TASK predicts that Ba3NiSb2O9 (P-3m1) has a largest spin moment on one atom of 1.735 μB. DFT (r2SCAN) gives ScHf3Pt12 (P4/mmm) a lattice constant a of 3.999 Å and a lattice constant c of 15.99 Å. HISS+SOC predicts that a (0 1 0)-oriented surface of double perovskite Sr2YSbO6 (11.7 Å thick layer) has an electron affinity of 2.5 eV. hybrid DFT (HSE06) predicts that a nanosheet of LiO2Cl has a calculated widest gap near the Fermi level of 5.485 eV and a calculated gap between filled and empty levels of 5.485 eV. hybrid DFT (HSE06) gives V5Rh4Pd (P4/mmm) a shear modulus (Hill average) of 95.68 GPa, a Young's modulus (Hill average) of 255.2 GPa, an elastic constant C11 of 446.2 GPa, an elastic constant C12 of 146.0 GPa, an elastic constant C13 of 175.5 GPa and an elastic constant C33 of 410.2 GPa. DFT (PBEsol) gives the (101) surface of HfPd4Zn5 (P4/mmm) (6.0 Å film) a work function of 4.4 eV. SOGGA predicts that InBi3S2SeTe3 (Imm2) (remark: doubtful: it includes the strain energy of another functional's geometry) has a formation energy of -0.1 eV per atom. r²SCAN+rVV10 gives As on the Te site (As(Te)) in SbTeBr (P3m1) (substitution level 1/9) (remark: doubtful: it includes the strain energy of another functional's geometry) a substitution energy of 0.9 eV. hybrid DFT (HSE06) predicts that SnTaO3 (C2) (remark: doubtful: the gap is so narrow that the bands may be crossed or inverted) has a calculated band gap of 0.1 eV. DFT (r2SCAN) gives C substituting for O (next to 1 Ir) in Ba2IrO4 (I4/mmm) (1 in 20) a lattice constant a of 4.034 Å, a lattice constant c of 13.42 Å, a mean distance from the doped site to its nearest neighbour of 1.732 Å and a change in volume per atom of 1.702 %. DFT (LDA) gives Hf substituting for Fe in rhombohedral BiFeO3 (R3c) (1 in 6) (remark: doubtful: the moment doesn't fit the electron count, so bands are partly filled on this k-mesh) a net spin moment of the cell of 4.468 μB and a largest spin moment on one atom of 3.661 μB. DD-r²SCANH gives Li2BaTiO4 (I-42m) a calculated widest gap near the Fermi level of 7.511 eV and a calculated gap between filled and empty levels of 7.511 eV. DFT (PBEsol) gives Pb on the Ag site (Pb(Ag)) in La3Ag2Al7 (R-3m) (substitution level 1/8) a substitution energy of 1.2 eV. DFT (r2SCAN) predicts that a (11-20)-oriented surface of LaNi2In (R-3m) (4.4 Å thick layer) has a surface energy of 1.2 J/m². DFT (LDA) predicts that a (1 1 0)-oriented surface of InBi (I4/m) (8.5 Å thick layer) (remark: doubtful) has a density of states within about 0.2 eV of the Fermi level of 0.610 states/eV per atom. DFT (r2SCAN) gives the (010) surface of AgGaSTe (Cc) (8.4 Å film) an ionization potential of 5.6 eV. hybrid DFT (HSE06) predicts that a (0 1 0)-oriented surface of Al5P4Sb (Cm) (7.9 Å thick layer) has an electron affinity of 4.1 eV. PET-MAD-S 1.6 (machine-learned potential) predicts that the neutral Mo vacancy (V(Mo)) in Nb3MoN4 (P-6m2) (32-atom supercell, elemental reference states) has a formation energy of -0.8 eV. hybrid DFT (HSE06) gives a (0 0 1)-oriented surface of Ta3WRu2 (Imma) (20.1 Å thick layer) (remark: doubtful: it includes the strain energy of another functional's geometry) a surface energy of 3.1 J/m². DFT (PBEsol) gives a (0 0 1)-oriented surface of Ti3Rh (Cmcm) (4.4 Å thick layer) a density of states within about 0.2 eV of the Fermi level of 1.526 states/eV per atom. SevenNet-l3i5 (machine-learned potential) predicts that Cs2ReFBr5 (I4mm) (remark: not the ground state; without LO-TO splitting) has a highest zone-center phonon frequency of 461 cm⁻¹. DFT (PBEsol) predicts that a (0 1 0)-oriented surface of YSeO3F (P21/m) (7.0 Å thick layer) has an electron affinity of 2.6 eV. HSE12s predicts that HfZr2S2Te3Se (Cm) has a calculated band gap of 0.0 eV. In the lab, BaSi2 (Pnma) shows a bulk modulus of 27.9 GPa. DFT (PBEsol) gives trigonal BaSi2 a bulk modulus of 56 GPa.